formula  space group  system  method  remark  result  measured
YTaO4  #115  at 6 GPa  HSE06@PBE  -  computed smallest direct gap 4.756 eV  YTaO4 (C2/c) at ambient pressure: band gap = 5.0 eV (transmittance)
HgCdSeTe  #25  -  HSE06  -  computed smallest direct gap 0.542 eV  -
ordered AlP0.2As0.8  #82  -4.5% biaxial strain in the (001) plane  PBE  -  wavenumber of the lowest-lying optical phonon at the Brillouin zone centre (negative if imaginary) 111.2 cm-1  -
Ba2CaTeO6  I4/m  -  PBE0@PBE  -  computed electronic band gap 6.20 eV  -
ordered CdSe0.5Te0.5  #156  +1.5% biaxial strain in the (0001) plane  bond-order (force field)  -  average volume per atom 31.2 Å3/atom  -
Ca2ZrTiO6  #87  on the lattice of Sr2ZrTiO6  PBEsol  -  wavenumber of the lowest-lying optical phonon at the Brillouin zone centre (negative if imaginary) -135.1 cm-1; mean clamped-ion dielectric constant 5.448; polarization-averaged long-wavelength refractive index 2.334; n_e − n_o 0.030  -
GeSb2Se2Te2  -  2D form  HSEsol  -  computed electronic band gap 0.68 eV  -
ordered Si0.5Sn0.5  #186  -  optB88-vdW  -  average volume per atom 28.6 Å3/atom  -
Sr2SnNbO6  P4/mmm  -  SevenNet-l3i5 (machine-learned potential)  -  average volume per atom 13.9 Å3/atom  -
wurtzite AlSb  -  -  PBE+D3  without LO-TO splitting  highest phonon wavenumber at q = 0 (without LO–TO splitting) 321 cm-1  AlSb (F-43m): highest zone-centre phonon = 319 cm⁻¹ (infrared reststrahlen reflectivity)
AlBN2  #115  -3.6% biaxial strain in the (001) plane  LDA  -  length of lattice vector a 2.677 angstrom; cell parameter along the c axis 4.195 angstrom; mass per unit volume 3.636 g/cm3; ⟨d_NN⟩ 1.651 angstrom; min. Al–1NN distance 1.815 angstrom; maximum first-shell Al–neighbour separation r_max 1.815 angstrom  -
Mn2CoAgSb2  R3m  -3% uniaxial strain along [11-20]  vdW-DF-C09  -  computed electronic band gap 0.00 eV  -